When Ti4Ru6Bi2SbAs (No. 8) is calculated with B3LYP, the computed VBM–CBM gap is 1.2 eV.
When brannerite-type ZnV2O6 (-1% uniaxial strain along [001]) is calculated with HSE06 hybrid DFT, the computed VBM–CBM gap is 3.6 eV. In experiments on unstrained ZnV2O6 (C2/m), the band gap is 2.09 eV (powder, diffuse reflectance).
When Hf2TaS5Te (No. 156) (+1.6% biaxial strain in the (0001) plane) is calculated with DFT-LDA, the computed VBM–CBM gap is 0.0 eV.
We ran r²SCAN+rVV10 on W6InSn (No. 200) and found that its computed VBM–CBM gap is 0.0 eV.